* Rb4H4TeS3 (space group No. 8): DFT-r2SCAN volume 26.2 Å3/atom
* Cd4SeTe3 (space group No. 6): DFT-HSE06 volume 33.7 Å3/atom
* Pd4NiCoFe2P4 (space group No. 121): PET-OMat-S (machine-learned potential) volume 12.8 Å3/atom
* lithium indium sulfide LiInS2 (space group No. 141): DFT-PBEsol volume 18.5 Å3/atom; vs lab value: LiInS2 (Pna21): volume 22.43 Å³/atom (diffraction)
* WTlOBr4 (space group C2/m), -0.8% biaxial strain in the (100) plane: rVV10 volume 26.3 Å3/atom
* GaAl2P3 (space group P3m1), -2.4% biaxial strain in the (0001) plane: GFN1-xTB (tight binding) volume 21.0 Å3/atom
* tin germanide SnGe (space group No. 166), at p = 2 GPa: GFN1-xTB (tight binding) volume 27.7 Å3/atom
* Al2SeSTe (space group No. 9): DFT-HSE06 volume 27.3 Å3/atom